Relaxed structures from a DFT study of Li on B's site in BAs (F-43m)

They can include metastable forms and reference structures, such as a clean host or a free molecule. Learned potentials proposed many of the starting structures, and made any amorphous part.

A periodic cell (As27B26Li, charge -2), relaxed in r2SCAN:
54
Lattice="-7.1767 0 7.1767 0 7.1767 7.1767 -7.1767 7.1767 0" pbc="T T T"
Li -7.177 7.18 0.061
As -3.587 3.59 3.575
As -5.986 5.987 3.564
As -8.366 8.368 3.564
B -4.791 4.791 4.782
B -7.176 7.178 4.784
B -9.56 9.564 4.782
As -5.978 3.577 5.975
As -8.373 5.979 5.976
As -3.576 5.979 5.974
As -10.775 8.377 5.974
As -5.978 8.376 5.977
As -8.374 10.78 5.975
B -7.173 4.781 7.179
B -9.572 7.181 7.178
B -4.78 7.175 7.178
B -11.939 9.592 7.205
B -7.18 9.574 7.178
B -9.589 11.941 7.206
As -8.366 3.57 8.363
As -10.781 5.987 8.364
As -5.977 5.98 8.373
As -13.091 8.435 8.413
As -8.374 8.376 8.374
As -3.57 8.369 8.364
As -10.765 10.766 8.361
As -5.986 10.785 8.362
As -8.438 13.097 8.412
B -9.562 4.79 9.556
B -11.946 7.208 9.586
B -7.176 7.177 9.577
B -14.321 9.582 9.583
B -9.57 9.573 9.582
B -4.79 9.566 9.556
B -7.207 11.95 9.582
B -11.959 11.96 9.582
B -9.583 14.324 9.587
As -8.374 5.98 10.773
As -10.758 8.358 10.771
As -5.978 8.376 10.772
As -13.174 10.772 10.771
As -8.355 10.76 10.771
As -10.771 13.174 10.772
B -9.575 7.207 11.957
B -11.956 9.575 11.965
B -7.205 9.575 11.959
B -14.323 11.958 11.959
B -9.573 11.956 11.965
B -11.954 14.325 11.958
As -8.398 8.396 13.113
As -13.132 13.136 13.114
As -10.765 10.765 13.174
B -9.567 9.569 14.319
B -11.962 11.964 14.319

A periodic cell (As27B26Li), relaxed in r2SCAN with forces of up to 0.16 eV/Å left:
54
Lattice="-7.1767 0 7.1767 0 7.1767 7.1767 -7.1767 7.1767 0" pbc="T T T"
B -4.775 2.402 2.396
B -7.168 4.779 2.422
B -9.572 7.189 2.421
B -4.793 7.18 2.387
As -3.578 3.6 3.597
As -5.967 5.986 3.61
As -8.369 8.387 3.61
B -7.189 2.417 4.776
B -9.566 4.789 4.787
B -4.77 4.792 4.798
B -11.937 7.17 4.776
B -7.168 7.186 4.797
B -9.561 9.586 4.8
As -5.98 3.598 5.981
As -8.369 5.986 5.987
As -3.593 6.008 5.993
As -10.758 8.374 5.982
As -5.97 8.384 5.99
As -8.345 10.761 5.993
Li -1.024 6.156 6.156
B -4.816 2.362 7.15
B -9.564 2.414 7.152
B -11.943 4.791 7.152
B -7.17 4.794 7.185
B -9.561 7.184 7.185
B -4.776 7.197 7.197
B -7.158 9.578 7.197
B -9.558 11.972 7.198
As -8.37 3.597 8.376
As -10.76 5.984 8.375
As -5.974 5.991 8.379
As -13.176 8.364 8.411
As -8.364 8.38 8.379
As -3.567 8.389 8.377
As -10.769 10.763 8.404
As -5.966 10.786 8.377
As -8.346 13.182 8.506
B -9.56 4.796 9.574
B -4.78 4.797 9.574
B -7.16 7.194 9.575
B -14.349 9.569 9.569
B -9.558 9.573 9.573
As -8.356 5.997 10.759
As -10.762 8.389 10.77
As -5.97 8.385 10.78
As -13.144 10.768 10.77
As -8.363 10.769 10.782
As -10.764 13.167 10.782
B -9.569 7.243 11.952
B -11.95 9.582 11.967
B -14.281 11.964 11.953
As -8.316 8.433 13.208
As -10.756 10.776 13.175
As -13.106 13.208 13.203

A periodic cell (As27B26Li, charge +2), relaxed in r2SCAN with forces of up to 0.13 eV/Å left:
54
Lattice="-7.1767 0 7.1767 0 7.1767 7.1767 -7.1767 7.1767 0" pbc="T T T"
B -2.394 0.043 2.408
B -4.772 2.406 2.41
B -7.143 4.779 2.413
As -3.573 3.605 3.596
As -5.97 5.995 3.605
As -8.36 8.386 3.606
B -4.77 0.039 4.794
B -7.153 2.412 4.794
B -2.383 2.408 4.785
B -9.559 4.796 4.798
B -4.771 4.795 4.784
B -7.167 7.188 4.789
As -5.97 3.62 5.986
As -8.361 5.995 5.989
As -3.613 6.008 5.992
As -10.738 8.386 5.988
As -5.972 8.382 5.987
As -8.347 10.74 5.993
Li -1.063 6.125 6.134
B -4.785 2.396 7.143
B -9.566 2.417 7.191
B -11.935 4.785 7.191
B -7.168 4.803 7.184
B -9.553 7.188 7.184
B -4.781 7.202 7.195
B -7.153 9.573 7.195
B -9.58 11.95 7.186
As -8.365 3.614 8.378
As -10.742 5.988 8.377
As -5.975 6 8.376
As -13.118 8.42 8.409
As -8.357 8.379 8.377
As -3.585 8.394 8.381
As -10.775 10.757 8.424
As -5.963 10.769 8.383
As -8.447 13.08 8.549
B -7.186 2.389 9.547
B -11.972 7.163 9.542
B -9.558 4.796 9.58
B -4.787 4.806 9.572
B -7.156 7.199 9.573
B -9.549 9.57 9.572
As -8.35 6.001 10.748
As -10.765 8.402 10.767
As -5.972 8.389 10.778
As -13.133 10.76 10.764
As -8.378 10.763 10.795
As -10.774 13.15 10.797
B -9.565 7.215 11.952
B -11.952 9.579 11.969
B -14.307 11.965 11.954
As -8.372 8.482 13.182
As -10.754 10.773 13.173
As -13.049 13.136 13.166

A periodic cell (As27B26Li, charge +2, net moment 2 μB), relaxed in r2SCAN:
54
Lattice="-7.1767 0 7.1767 0 7.1767 7.1767 -7.1767 7.1767 0" pbc="T T T"
B -4.758 4.779 0.02
B -2.392 0.029 2.416
B -4.77 2.405 2.403
B -7.15 4.779 2.421
B -4.789 7.173 2.385
As -3.577 3.601 3.601
As -5.97 5.992 3.611
As -8.361 8.386 3.611
B -4.763 0.031 4.783
B -7.139 2.422 4.784
B -2.389 2.401 4.788
B -9.558 4.794 4.799
B -4.77 4.795 4.788
B -7.167 7.187 4.794
As -5.968 3.616 5.99
As -8.361 5.994 5.994
As -3.61 6.001 5.998
As -10.744 8.384 5.991
As -5.973 8.381 5.994
As -8.357 10.74 5.997
Li -1.046 6.129 6.131
B -4.793 2.389 7.148
B -9.57 2.425 7.198
B -7.167 4.801 7.186
B -9.559 7.185 7.184
B -4.778 7.2 7.196
B -7.157 9.573 7.196
B -9.573 11.955 7.188
As -8.361 3.611 8.386
As -10.749 5.992 8.383
As -5.974 5.995 8.38
As -13.136 8.41 8.414
As -8.362 8.38 8.379
As -3.581 8.386 8.386
As -10.768 10.764 8.418
As -5.969 10.771 8.387
As -8.396 13.124 8.511
B -7.18 2.397 9.569
B -9.566 4.793 9.577
B -4.783 4.804 9.576
B -7.159 7.197 9.57
B -9.55 9.573 9.576
As -8.358 5.998 10.743
As -10.768 8.406 10.77
As -5.97 8.385 10.771
As -13.131 10.769 10.774
As -8.372 10.769 10.791
As -10.757 13.154 10.786
B -9.576 7.209 11.948
B -14.335 11.949 11.945
B -11.953 9.582 11.978
As -8.403 8.508 13.138
As -13.031 13.113 13.13
As -10.753 10.776 13.172

A periodic cell (As27B26Li, charge -1, net moment 1 μB), relaxed in r2SCAN:
54
Lattice="-7.1767 0 7.1767 0 7.1767 7.1767 -7.1767 7.1767 0" pbc="T T T"
Li -7.168 7.171 0.045
As -3.583 3.587 3.575
As -5.977 5.982 3.578
As -8.367 8.37 3.576
B -4.781 4.784 4.781
B -7.172 7.176 4.78
B -9.561 9.567 4.782
As -5.982 3.579 5.969
As -8.369 5.977 5.974
As -3.575 5.986 5.969
As -10.768 8.367 5.97
As -5.974 8.373 5.974
As -8.361 10.774 5.97
B -4.773 2.4 7.169
B -7.172 4.779 7.173
B -2.396 4.776 7.169
B -9.568 7.175 7.173
B -4.776 7.175 7.173
B -7.172 9.571 7.172
As -8.367 3.574 8.359
As -10.772 5.98 8.36
As -5.976 5.98 8.364
As -8.367 8.37 8.365
As -3.571 8.372 8.359
As -10.761 10.763 8.371
As -5.978 10.777 8.358
As -13.07 8.449 8.462
As -8.45 13.075 8.463
B -9.559 4.787 9.555
B -4.783 4.786 9.57
B -11.937 7.189 9.585
B -7.171 7.175 9.567
B -14.334 9.584 9.58
B -9.562 9.565 9.569
B -4.784 9.565 9.555
B -7.186 11.941 9.583
B -9.582 14.339 9.582
As -8.367 5.98 10.766
As -10.75 8.362 10.773
As -5.977 8.372 10.765
As -13.166 10.771 10.769
As -8.357 10.754 10.772
As -10.771 13.168 10.772
B -9.569 7.2 11.945
B -7.198 9.571 11.947
B -14.321 11.956 11.945
B -11.952 14.329 11.945
B -11.952 9.574 11.958
B -9.57 11.955 11.958
As -8.396 8.399 13.112
As -13.12 13.124 13.111
As -10.759 10.762 13.172
B -9.565 9.569 14.313
B -11.953 11.957 14.314

A periodic cell (As27B26Li, charge +1, net moment 1 μB), relaxed in r2SCAN with forces of up to 0.15 eV/Å left:
54
Lattice="-7.1767 0 7.1767 0 7.1767 7.1767 -7.1767 7.1767 0" pbc="T T T"
B -2.4 0.024 2.412
B -4.778 2.402 2.4
B -7.16 4.775 2.414
As -3.578 3.6 3.592
As -5.971 5.99 3.6
As -8.366 8.384 3.602
B -7.176 2.41 4.786
B -2.386 2.405 4.786
B -9.565 4.79 4.79
B -4.775 4.792 4.785
B -11.946 7.19 4.785
B -7.17 7.185 4.788
As -5.977 3.606 5.98
As -8.367 5.99 5.985
As -3.608 6.006 5.989
As -10.75 8.378 5.98
As -5.974 8.38 5.985
As -8.349 10.745 5.989
Li -1.045 6.133 6.138
B -4.803 2.377 7.143
B -9.568 2.412 7.169
B -11.943 4.787 7.168
B -7.172 4.796 7.181
B -9.56 7.184 7.182
B -4.782 7.197 7.194
B -7.157 9.573 7.194
B -9.576 11.954 7.186
As -8.37 3.603 8.374
As -10.754 5.984 8.373
As -5.978 5.994 8.375
As -13.155 8.384 8.392
As -8.361 8.376 8.375
As -3.578 8.391 8.377
As -10.776 10.756 8.411
As -5.966 10.778 8.377
As -8.401 13.128 8.514
B -11.974 7.173 9.545
B -7.179 2.386 9.551
B -9.562 4.794 9.573
B -4.787 4.799 9.571
B -7.159 7.196 9.574
B -9.556 9.568 9.57
As -8.355 5.996 10.75
As -10.768 8.393 10.766
As -5.973 8.387 10.781
As -13.143 10.761 10.764
As -8.373 10.763 10.787
As -10.772 13.158 10.789
B -9.571 7.226 11.949
B -11.954 9.579 11.965
B -14.296 11.961 11.952
As -8.343 8.447 13.202
As -10.758 10.772 13.173
As -13.089 13.18 13.196

A periodic cell (As27B26Li, charge -1, net moment 1 μB), relaxed in r2SCAN with forces of up to 0.17 eV/Å left:
54
Lattice="-7.1767 0 7.1767 0 7.1767 7.1767 -7.1767 7.1767 0" pbc="T T T"
B -4.781 2.398 2.391
B -7.185 4.779 2.419
B -9.577 7.173 2.421
As -3.582 3.596 3.59
As -5.973 5.984 3.592
As -8.37 8.381 3.592
B -7.192 2.415 4.783
B -9.566 4.789 4.792
B -4.777 4.793 4.794
B -11.94 7.165 4.784
B -7.171 7.183 4.792
B -9.561 9.579 4.795
As -5.978 3.592 5.978
As -8.368 5.987 5.985
As -3.596 6.001 5.987
As -10.762 8.377 5.978
As -5.976 8.379 5.985
As -8.353 10.759 5.988
Li -1.032 6.148 6.159
B -4.801 2.377 7.176
B -7.171 4.789 7.185
B -9.566 7.183 7.185
B -4.778 7.193 7.196
B -7.162 9.577 7.196
B -9.572 11.959 7.219
As -8.369 3.588 8.374
As -10.767 5.984 8.374
As -5.977 5.988 8.375
As -13.183 8.349 8.368
As -8.367 8.378 8.375
As -3.566 8.384 8.373
As -10.774 10.758 8.387
As -5.972 10.79 8.373
As -8.353 13.181 8.465
B -9.561 4.794 9.572
B -11.968 7.193 9.568
B -7.163 7.192 9.578
B -14.336 9.565 9.569
B -9.561 9.574 9.577
B -11.957 11.971 9.578
As -8.361 5.994 10.756
As -10.767 8.384 10.763
As -5.971 8.384 10.78
As -13.149 10.764 10.762
As -8.363 10.768 10.776
As -10.765 13.169 10.777
B -9.573 7.247 11.957
B -11.954 9.579 11.971
B -14.282 11.96 11.958
As -8.321 8.421 13.195
As -10.759 10.774 13.169
As -13.116 13.211 13.194
B -9.563 9.585 14.328
B -11.949 11.97 14.328

A periodic cell (As64B63Li), relaxed in r2SCAN:
128
Lattice="-9.5689 0 9.5689 0 9.5689 9.5689 -9.5689 9.5689 0" pbc="T T T"
B -4.775 2.389 2.389
B -7.17 4.776 2.393
B -9.554 7.15 2.43
B -11.935 9.593 2.394
As -3.586 3.59 3.588
As -5.98 5.982 3.588
As -8.362 8.373 3.601
As -10.756 10.782 3.599
B -4.778 0.007 4.778
B -2.395 2.394 4.79
B -9.568 4.784 4.783
B -4.786 4.783 4.785
B -11.953 7.18 4.786
B -7.173 7.176 4.793
B -9.568 9.57 4.788
As -5.985 3.586 5.983
As -8.373 5.981 5.983
As -3.588 5.982 5.979
As -10.763 8.378 5.984
As -5.978 8.377 5.98
As -13.16 10.764 5.984
As -8.371 10.766 5.981
As -10.764 13.155 5.979
B -4.796 2.386 7.182
B -11.961 4.79 7.172
B -7.178 4.786 7.18
B -2.398 4.777 7.171
B -9.569 7.178 7.178
B -4.778 7.18 7.176
B -11.965 9.567 7.179
B -7.173 9.572 7.178
B -9.567 11.96 7.179
As -8.382 3.584 8.369
As -10.766 5.983 8.371
As -5.98 5.984 8.373
As -13.163 8.375 8.373
As -8.371 8.375 8.37
As -3.599 8.394 8.372
As -15.573 10.76 8.38
As -10.766 10.765 8.371
As -5.975 10.771 8.37
As -13.164 13.151 8.372
As -8.367 13.153 8.371
As -10.757 15.516 8.37
Li -1.032 8.535 8.518
B -11.959 2.417 9.546
B -7.222 2.368 9.574
B -9.571 4.787 9.566
B -4.788 4.781 9.564
B -11.965 7.178 9.565
B -7.174 7.181 9.568
B -14.367 9.566 9.566
B -9.568 9.57 9.568
B -4.779 9.582 9.575
B -11.965 11.958 9.569
B -7.171 11.961 9.568
B -9.558 14.346 9.577
B -11.948 16.748 9.599
As -18.049 10.708 10.748
As -10.763 3.59 10.766
As -13.161 5.983 10.76
As -8.375 5.983 10.76
As -15.569 8.379 10.761
As -10.769 8.374 10.76
As -5.976 8.38 10.762
As -13.168 10.762 10.76
As -8.37 10.767 10.761
As -3.566 10.774 10.754
As -15.577 13.14 10.756
As -10.766 13.152 10.765
As -5.972 13.154 10.762
As -13.163 15.539 10.774
As -8.362 15.541 10.769
As -10.722 17.913 10.874
B -16.778 9.592 11.947
B -11.962 4.789 11.956
B -7.181 4.783 11.953
B -14.364 7.182 11.952
B -9.57 7.181 11.956
B -4.777 7.185 11.955
B -11.965 9.571 11.956
B -7.174 9.571 11.957
B -19.116 11.97 11.962
B -14.371 11.957 11.952
B -9.567 11.959 11.959
B -11.957 14.353 11.962
As -13.166 8.376 13.148
As -8.371 8.376 13.149
As -15.57 10.755 13.143
As -13.169 13.152 13.146
As -15.547 15.544 13.146
As -10.766 5.981 13.151
As -10.769 10.769 13.151
As -5.977 10.765 13.153
As -17.947 13.156 13.152
As -8.371 13.155 13.157
As -10.762 15.531 13.174
As -13.146 17.936 13.156
B -9.568 4.773 14.34
B -11.967 7.176 14.343
B -7.175 7.175 14.34
B -14.366 9.58 14.339
B -9.562 9.578 14.341
B -16.749 11.961 14.345
B -11.965 11.97 14.343
B -14.352 14.357 14.348
B -7.178 11.957 14.352
As -10.766 8.382 15.517
As -13.174 10.772 15.524
As -15.549 13.152 15.539
As -10.767 13.169 15.533
As -17.936 15.518 15.514
As -13.158 15.55 15.546
As -15.549 17.932 15.538
As -8.382 10.771 15.554
B -11.971 9.642 16.715
B -7.18 9.573 16.737
B -14.349 11.968 16.74
B -9.594 11.994 16.721
B -16.742 14.35 16.739
B -19.093 16.711 16.701
B -14.357 16.747 16.745
As -10.727 10.821 17.948
As -13.154 13.164 17.939
As -15.539 15.532 17.938
As -17.88 17.873 17.902
B -14.351 14.351 19.129
B -16.734 16.726 19.126

A periodic cell (As64B63Li, charge +1, net moment 1 μB), relaxed in r2SCAN:
128
Lattice="-9.5689 0 9.5689 0 9.5689 9.5689 -9.5689 9.5689 0" pbc="T T T"
B -7.147 7.153 0.004
B -2.388 0.023 2.395
B -4.78 2.392 2.392
B -7.171 4.778 2.396
B -9.561 7.153 2.421
B -4.782 7.175 2.392
B -7.191 9.569 2.378
As -3.587 3.589 3.587
As -5.978 5.979 3.589
As -8.369 8.369 3.596
As -10.763 10.768 3.592
B -4.784 0.014 4.783
B -7.178 2.39 4.788
B -2.393 2.395 4.785
B -4.784 4.784 4.785
B -0.005 4.778 4.776
B -11.957 7.179 4.784
B -7.175 7.175 4.787
B -2.394 7.177 4.782
B -9.569 9.568 4.782
B -7.185 11.956 4.773
As -5.982 3.587 5.982
As -8.374 5.979 5.98
As -3.588 5.981 5.98
As -10.764 8.374 5.981
As -5.982 8.374 5.978
As -13.155 10.764 5.981
As -8.376 10.761 5.979
As -10.765 13.152 5.979
B -7.173 0.02 7.178
B -4.784 2.394 7.175
B -11.964 4.79 7.173
B -7.178 4.787 7.177
B -2.396 4.78 7.17
B -14.353 7.178 7.179
B -9.57 7.177 7.176
B -4.784 7.177 7.173
B -11.962 9.568 7.176
B -7.176 9.57 7.176
B -9.568 11.96 7.177
B -7.175 14.35 7.176
As -8.383 3.589 8.365
As -10.766 5.981 8.37
As -5.984 5.982 8.371
As -13.157 8.373 8.373
As -8.374 8.373 8.37
As -3.611 8.39 8.372
As -15.547 10.767 8.373
As -10.766 10.763 8.372
As -5.982 10.767 8.371
As -8.371 13.15 8.373
As -13.157 13.153 8.371
As -10.759 15.517 8.376
Li -1.039 8.54 8.528
B -7.2 2.381 9.557
B -9.572 4.788 9.566
B -4.791 4.778 9.56
B -11.962 7.177 9.567
B -7.178 7.18 9.568
B -14.355 9.568 9.567
B -9.568 9.57 9.569
B -4.789 9.58 9.577
B -11.961 11.96 9.569
B -7.174 11.961 9.57
B -9.558 14.347 9.579
B -4.784 14.351 9.568
B -11.97 16.74 9.599
As -10.772 3.589 10.756
As -13.156 5.979 10.763
As -8.378 5.982 10.759
As -15.543 8.369 10.767
As -10.767 8.373 10.762
As -5.984 8.376 10.763
As -17.957 10.739 10.755
As -13.159 10.761 10.762
As -8.372 10.765 10.764
As -3.579 10.773 10.755
As -15.566 13.146 10.76
As -10.764 13.15 10.766
As -5.977 13.153 10.765
As -13.175 15.529 10.777
As -8.364 15.538 10.771
As -10.772 17.886 10.876
B -9.578 2.384 11.941
B -11.961 4.788 11.96
B -7.186 4.782 11.951
B -9.569 7.18 11.959
B -4.788 7.181 11.957
B -11.961 9.57 11.96
B -7.176 9.57 11.96
B -14.366 11.956 11.952
B -9.567 11.96 11.962
B -11.961 14.351 11.961
As -15.562 10.755 13.144
As -17.945 13.146 13.143
As -15.554 15.54 13.15
As -10.765 5.981 13.153
As -13.159 8.373 13.154
As -8.373 8.376 13.152
As -10.767 10.767 13.155
As -5.981 10.765 13.155
As -13.168 13.148 13.15
As -8.371 13.153 13.159
As -10.769 15.526 13.174
As -13.161 17.927 13.161
B -7.179 7.18 14.346
B -14.365 9.574 14.341
B -9.561 9.579 14.348
B -11.966 11.967 14.347
B -14.357 14.356 14.349
B -9.569 14.352 14.352
As -10.765 8.388 15.526
As -13.18 10.771 15.526
As -15.554 13.148 15.538
As -10.77 13.166 15.538
As -17.928 15.528 15.529
As -13.158 15.545 15.545
As -15.545 17.926 15.543
As -8.382 10.771 15.558
B -11.98 9.64 16.725
B -14.358 11.966 16.741
B -9.594 11.991 16.727
B -19.103 16.738 16.733
As -13.165 13.165 17.935
As -15.53 15.525 17.936
As -17.832 17.886 17.932
As -10.748 10.825 17.956
B -11.977 11.991 19.115

A periodic cell (As64B63Li, charge -2), relaxed in r2SCAN:
128
Lattice="-9.5689 0 9.5689 0 9.5689 9.5689 -9.5689 9.5689 0" pbc="T T T"
As -3.585 3.585 3.587
As -5.981 5.982 3.587
As -8.376 8.376 3.574
As -10.76 10.76 3.572
B -4.784 4.783 4.786
B -7.183 7.183 4.781
B -9.568 9.569 4.778
B -11.953 11.953 4.781
As -5.983 3.585 5.984
As -8.372 5.977 5.978
As -3.585 5.983 5.983
As -10.764 8.374 5.977
As -5.977 8.372 5.978
As -13.161 10.765 5.976
As -8.373 10.764 5.978
As -10.766 13.161 5.977
B -7.183 4.781 7.185
B -9.57 7.176 7.175
B -4.78 7.183 7.184
B -11.963 9.569 7.175
B -7.175 9.569 7.175
B -14.357 11.953 7.185
B -9.569 11.964 7.175
B -11.954 14.358 7.185
As -8.377 3.573 8.377
As -10.765 5.978 8.373
As -5.976 5.977 8.373
As -13.16 8.375 8.373
As -8.371 8.372 8.372
As -3.572 8.376 8.377
As -15.565 10.76 8.378
As -10.766 10.767 8.372
As -5.978 10.764 8.373
As -13.161 13.161 8.373
As -8.374 13.16 8.374
As -10.76 15.566 8.377
B -9.569 4.78 9.568
B -11.963 7.176 9.568
B -7.175 7.175 9.57
B -14.359 9.569 9.57
B -9.569 9.57 9.569
B -4.778 9.568 9.568
B -16.727 11.981 9.601
B -11.963 11.964 9.569
B -7.175 11.963 9.569
B -14.353 14.353 9.582
B -9.569 14.361 9.569
B -11.981 16.727 9.601
Li -9.568 19.129 9.572
As -10.761 3.574 10.761
As -13.159 5.978 10.766
As -8.374 5.978 10.764
As -15.564 8.376 10.762
As -10.766 8.372 10.767
As -5.977 8.373 10.764
As -17.882 10.823 10.824
As -13.16 10.765 10.765
As -8.371 10.767 10.767
As -3.573 10.76 10.76
As -15.539 13.167 10.757
As -10.764 13.161 10.764
As -5.977 13.16 10.766
As -13.167 15.539 10.757
As -8.376 15.564 10.762
As -10.826 17.879 10.828
B -11.954 4.781 11.955
B -14.356 7.183 11.956
B -9.568 7.175 11.963
B -16.725 9.6 11.982
B -11.962 9.57 11.963
B -7.175 9.569 11.963
B -19.106 11.981 11.979
B -14.355 11.964 11.963
B -9.569 11.964 11.963
B -4.78 11.954 11.954
B -16.744 14.352 11.963
B -11.963 14.355 11.963
B -7.183 14.357 11.955
B -14.352 16.744 11.963
B -9.599 16.725 11.982
B -11.98 19.107 11.98
As -10.764 5.977 13.161
As -13.159 8.373 13.16
As -8.373 8.373 13.16
As -15.538 10.758 13.169
As -10.764 10.764 13.16
As -5.976 10.765 13.161
As -17.95 13.168 13.168
As -13.156 13.156 13.156
As -8.372 13.161 13.161
As -10.757 15.537 13.169
As -15.551 15.551 13.155
As -13.167 17.951 13.167
B -11.954 7.183 14.357
B -14.353 9.579 14.353
B -9.569 9.569 14.359
B -16.744 11.963 14.352
B -11.963 11.964 14.355
B -7.184 11.954 14.358
B -19.126 14.353 14.354
B -14.353 14.354 14.354
B -9.58 14.353 14.354
B -16.743 16.744 14.355
B -11.963 16.744 14.352
B -14.353 19.125 14.353
As -13.169 10.758 15.537
As -10.758 13.168 15.539
As -17.948 15.538 15.539
As -15.54 17.951 15.54
As -10.76 8.377 15.565
As -8.377 10.761 15.565
As -15.55 13.156 15.55
As -13.156 15.552 15.551
B -11.981 9.6 16.725
B -14.352 11.963 16.744
B -9.6 11.981 16.727
B -16.743 14.354 16.744
B -11.963 14.352 16.744
B -19.106 16.727 16.725
B -14.355 16.744 16.744
B -16.727 19.107 16.727
As -10.823 10.823 17.883
As -13.168 13.168 17.95
As -15.538 15.538 17.949
As -17.88 17.88 17.881
B -11.979 11.981 19.106
B -14.353 14.353 19.128
B -16.724 16.726 19.108

A periodic cell (As64B63Li), relaxed in r2SCAN with forces of up to 0.11 eV/Å left:
128
Lattice="-9.5689 0 9.5689 0 9.5689 9.5689 -9.5689 9.5689 0" pbc="T T T"
B -4.783 2.393 2.389
B -0.007 2.377 2.374
B -9.572 7.16 2.41
B -11.981 9.56 2.42
B -7.209 9.554 2.358
As -3.588 3.59 3.588
As -5.981 5.983 3.586
As -8.373 8.366 3.592
As -10.773 10.768 3.595
B -2.393 2.394 4.789
B -4.783 4.786 4.783
B -7.173 7.177 4.787
B -9.571 9.566 4.781
B -4.793 9.567 4.774
B -7.184 11.953 4.771
As -5.98 3.589 5.98
As -8.373 5.981 5.978
As -3.585 5.985 5.982
As -10.767 8.371 5.978
As -5.98 8.376 5.979
As -13.16 10.765 5.981
As -8.376 10.761 5.978
As -10.763 13.159 5.98
B -9.572 2.413 7.158
B -4.787 2.391 7.177
B -7.175 4.788 7.174
B -2.391 4.786 7.176
B -9.569 7.176 7.174
B -4.782 7.178 7.175
B -11.962 9.567 7.173
B -7.177 9.57 7.175
B -9.568 11.96 7.175
B -4.786 11.961 7.174
As -8.374 3.594 8.364
As -10.767 5.982 8.369
As -5.98 5.982 8.372
As -13.16 8.37 8.367
As -8.373 8.373 8.37
As -3.602 8.385 8.381
As -15.555 10.754 8.364
As -10.766 10.764 8.37
As -5.982 10.767 8.372
As -13.158 13.156 8.373
As -8.369 13.154 8.37
As -10.746 15.535 8.377
Li -1.004 8.559 8.558
B -11.98 2.422 9.558
B -7.212 2.359 9.552
B -9.572 4.783 9.564
B -4.795 4.775 9.563
B -11.963 7.177 9.565
B -7.176 7.178 9.567
B -14.358 9.564 9.563
B -9.569 9.569 9.566
B -4.787 9.579 9.577
B -11.961 11.96 9.567
B -7.175 11.962 9.569
B -9.558 14.347 9.575
B -11.961 16.74 9.607
As -17.997 10.746 10.745
As -10.774 3.598 10.766
As -13.161 5.983 10.761
As -8.377 5.98 10.758
As -15.555 8.365 10.753
As -10.766 8.373 10.761
As -5.982 8.374 10.764
As -13.161 10.76 10.756
As -8.372 10.765 10.763
As -3.581 10.768 10.765
As -15.569 13.14 10.759
As -10.763 13.154 10.763
As -5.98 13.161 10.762
As -13.166 15.539 10.775
As -8.369 15.56 10.757
As -10.76 17.96 10.868
B -7.184 4.773 11.949
B -14.363 11.951 11.947
B -11.963 4.792 11.96
B -14.354 7.179 11.958
B -9.569 7.177 11.957
B -4.785 7.177 11.959
B -11.961 9.57 11.956
B -7.174 9.571 11.959
B -9.566 11.961 11.959
B -11.959 14.348 11.959
B -7.178 14.356 11.957
As -15.567 10.763 13.137
As -17.949 13.148 13.146
As -13.164 13.153 13.149
As -15.553 15.544 13.148
As -10.764 5.982 13.156
As -13.159 8.377 13.154
As -8.37 8.373 13.151
As -10.763 10.765 13.151
As -5.979 10.767 13.157
As -8.372 13.159 13.155
As -10.767 15.54 13.163
As -13.17 17.944 13.169
B -9.566 4.772 14.337
B -7.172 7.172 14.342
B -9.559 9.577 14.344
B -11.959 11.961 14.345
B -14.355 14.348 14.344
B -11.962 16.743 14.348
B -14.353 19.132 14.35
B -11.96 7.179 14.351
B -7.179 11.96 14.353
B -9.569 14.354 14.35
As -10.748 8.378 15.533
As -13.165 10.779 15.537
As -15.552 13.152 15.54
As -10.767 13.168 15.535
As -17.931 15.528 15.526
As -13.159 15.548 15.544
As -15.539 17.941 15.534
As -8.37 10.761 15.556
B -11.958 9.61 16.739
B -16.74 14.344 16.738
B -11.962 14.351 16.74
B -19.068 16.723 16.721
B -14.353 16.74 16.736
B -16.719 19.11 16.717
As -13.172 13.173 17.939
As -15.54 15.538 17.936
As -17.873 17.953 17.947
As -10.76 10.873 17.956
B -14.353 14.354 19.128
B -16.72 16.721 19.108
